First-principles data

DFT (r2SCAN) gives monoclinic WSb<sub>2</sub>O<sub>6</sub> (#7) a shear modulus of 36 GPa and a Young's modulus of 89 GPa.

DFT (r2SCAN) gives KNaAs3 (Fddd) a formation energy of -0.46 eV per atom.

r2SCAN+rVV10 predicts that tetragonal HfZnTe (#129) has a largest atomic moment of 0.09 μB, a magnetisation of 0.04 T and a size of the spin polarisation at Fermi level of 13 %.

DFT (r2SCAN) gives Mg4TiPd5 (Cmmm) a magnetic moment of 0.00 μB per atom.

r2SCAN+D4 gives Bi2HgO4 (C2/m) a formation energy of -1.05 eV per atom.

r2SCAN+rVV10 predicts that trigonal ordered Ge<sub>0.05</sub>Si<sub>0.95</sub>C (#156) has a magnetic moment of 0.00 μB per atom.

DFT (PBEsol) predicts that monoclinic YBa<sub>31</sub>O<sub>31</sub>N (#12) has a shear modulus of 36 GPa and a Young's modulus of 94 GPa.

hybrid DFT (HSE06) predicts that Li2MgGeTe4 (Pmn21) has a calculated band gap of 1.67 eV.

DFT (r2SCAN) predicts that the (211) tetragonal Fe<sub>4</sub>CaP<sub>2</sub> surface (#136) has a surface energy of 1.42 J/m².

In the lab, ReSi (P213) shows a volume of 13.61 Å³/atom (diffraction). DFT (r2SCAN) predicts that ReSi (P213) has a volume of 13.6 Å³ per atom.

r2SCAN+rVV10 predicts that monoclinic Bi<sub>2</sub>SCl<sub>4</sub> (#11) has a volume of 25.3 Å³ per atom.

DFT (r2SCAN) gives monoclinic Pt<sub>4</sub>NiTe<sub>4</sub> (#10) a bulk modulus of 101 GPa.